{"compound": "monoclinic PtSSe₂TeZr", "space_group": "Cm", "method": "r2SCAN", "remark": "doubtful: it includes the strain energy of another functional's geometry", "E_f [eV/atom]": -0.87}
{"compound": "triclinic Bi₂In₂OS₅", "space_group": "P1", "system": "-2.25% biaxial strain in the (010) plane", "method": "HSE06", "calculated bandgap [eV]": 1.90}
{"compound": "TaMoSSe3", "space_group": "P3m1", "method": "RPA@r2SCAN", "E_f [eV/atom]": -0.87}
{"compound": "tetragonal AsInNi", "space_group": "P4/nmm", "method": "GAM", "E_f [eV/atom]": 0.00}
{"compound": "cubic AgPdTi₂", "space_group": "Fm3̄m", "method": "BEEF-vdW", "E_f [eV/atom]": -0.08}
{"compound": "Sr2Fe2OSe2F2", "space_group": "I4/mmm", "system": "at 8 GPa", "method": "LDA", "electronic density of states near the Fermi level (within about 0.2 eV) [states/eV per atom]": 0.627, "spin polarisation near the Fermi level [%]": -35.74, "largest local spin magnetic moment μ_spin [Bohr magnetons]": 3.175}
{"compound": "MoW2", "space_group": "Cmme", "system": "on the lattice of TaW2", "method": "PBEsol", "electronic density of states near the Fermi level (within about 0.2 eV) [states/eV per atom]": 0.542, "Drude plasma energy ħω_p averaged over directions [eV]": 7.304, "orientation-averaged ρλ product [10⁻¹⁶ Ω m²]": 8.113}
{"compound": "cubic AsRhTi", "space_group": "F4̄3m", "system": "+2% uniaxial strain along [111]", "method": "PBEsol on HSE06 bands + spin-orbit coupling", "one-third of the trace of the electron mobility tensor at 300 K [cm²/Vs]": 103.6, "longitudinal electron mobility (parallel to stress, 300 K) [cm²/Vs]": 106.6, "mean electron mobility transverse to the applied stress at 300 K [cm²/Vs]": 102.1}
{"compound": "antifluorite lithium telluride", "system": "-1.5% biaxial strain in the (001) plane", "method": "PBEsol", "mean atomic volume [Å³/atom]": 21.9, "measured": "unstrained Li2Te (Fm-3m): volume = 22.93 Å³/atom (diffraction)"}
{"compound": "tetragonal HfIn₂", "space_group": "P4/mmm", "method": "HSEsol", "mean atomic volume [Å³/atom]": 22.8}
{"compound": "trigonal ordered In₀.₂₅Al₀.₇₅Sb₀.₂₅As₀.₇₅", "space_group": "P3m1", "method": "r2SCAN", "me* [mₑ]": 0.12}
{"compound": "full-Heusler Co₂FeSi", "method": "v2-sregTM", "net spin moment [μB per atom]": 1.44, "measured": "saturation moment per atom = 1.5 μB (L2_1, ordered bulk samples)"}
{"compound": "cubic Al₂Ni", "space_group": "Fm3̄m", "method": "HSE06", "remark": "without LO-TO splitting", "highest optical phonon frequency at Γ [cm-1]": 315}
{"compound": "orthorhombic Rh₂TaW₃", "space_group": "Fmm2", "method": "HSE06", "calculated bandgap [eV]": 0.00}
{"compound": "orthorhombic CGeSi₂", "space_group": "Fmm2", "system": "-2.4% uniaxial strain along [001], other dimensions held", "method": "r2SCAN", "softest optical mode frequency at q = 0 (negative if unstable) [cm-1]": 156.6}
{"compound": "CaLa2Ga3", "space_group": "P4/mmm", "method": "r2SCAN", "remark": "without LO-TO splitting", "highest optical phonon frequency at Γ [cm-1]": 180}
{"compound": "hcp Cd", "space_group": "P63/mmc", "system": "-1.5% uniaxial strain along [11-20]", "method": "r2SCAN", "softest optical mode frequency at q = 0 (negative if unstable) [cm-1]": 32.18}
{"compound": "trigonal ordered Hf₀.₅Ti₁.₅SiC₃", "space_group": "P3m1", "system": "-0.75% biaxial strain in the (0001) plane", "method": "r2SCAN", "strain-induced change in total energy [meV per atom]": 1.540, "avg. in-plane stress (+ = tension) [GPa]": -2.638}
{"compound": "orthorhombic ordered GaP₀.₅As₀.₅", "space_group": "Pmc2₁", "method": "PBEsol", "remark": "doubtful", "static εr": 13.5}
{"compound": "tetragonal IrMoSr", "space_group": "P4/nmm", "method": "PET-OMAD-S (machine-learned potential)", "remark": "without LO-TO splitting", "highest optical phonon frequency at Γ [cm-1]": 265}
{"compound": "rhombohedral AuS₂Sc", "space_group": "R3̄m", "method": "r2SCAN", "remark": "doubtful", "me* [mₑ]": 0.42}
{"compound": "orthorhombic Au₂MoTa", "space_group": "Cmmm", "method": "LDA", "E_f [eV/atom]": 0.04}
{"compound": "orthorhombic FO₂Pt", "space_group": "C222₁", "method": "TM", "electronic density of states near the Fermi level (within about 0.2 eV) [states/eV per atom]": 0.727}
{"compound": "tetragonal CoPd₂Pt₂", "space_group": "I4mm", "method": "r2SCAN", "net spin moment [μB per atom]": 0.65}
{"compound": "tetragonal GeLi₂Se₄Zn", "space_group": "I4̄2m", "method": "TASK", "calculated minimum vertical band gap [eV]": 2.308, "measured": "GeLi2Se4Zn (monoclinic, Pc): band gap = 2.5 eV (approximate value)"}
{"compound": "rhombohedral ordered Ge₀.₅Si₀.₅C", "space_group": "R3m", "system": "-1% uniaxial strain along [0001]", "method": "r2SCAN", "mean atomic volume [Å³/atom]": 11.5}
{"compound": "monoclinic Br₃ClH₃I₂Li₃", "space_group": "Cm", "method": "PBEsol", "remark": "without LO-TO splitting", "highest optical phonon frequency at Γ [cm-1]": 2383}
{"compound": "2H-TaTe2", "space_group": "P63/mmc", "method": "rVV10", "softest optical mode frequency at q = 0 (negative if unstable) [cm-1]": 20.82}
{"compound": "cubic manganese hexafluorozirconate", "system": "-0.5% biaxial strain in the (001) plane", "method": "r2SCAN", "softest optical mode frequency at q = 0 (negative if unstable) [cm-1]": -44.32}
{"compound": "rhombohedral ordered Cd₀.₇₅Hg₀.₂₅S₀.₅Se₀.₅", "space_group": "R3m", "method": "HSE06", "mass density [g/cc]": 5.774, "mean NN distance [Å]": 2.582, "a [Å]": 4.258, "unit cell dimension c [Å]": 41.76, "⟨d⟩ from the Hg site to its 4 NNs [Å]": 2.625}
{"compound": "orthorhombic CFLaN₂", "space_group": "Cmcm", "method": "PBEsol", "θD from the mean sound velocity [K]": 402.9}
{"compound": "triclinic As₂BeMgP₂Sn₂", "space_group": "P1", "system": "+3% biaxial strain in the (001) plane, other dimensions held", "method": "PBEsol", "remark": "without LO-TO splitting", "highest optical phonon frequency at Γ [cm-1]": 484}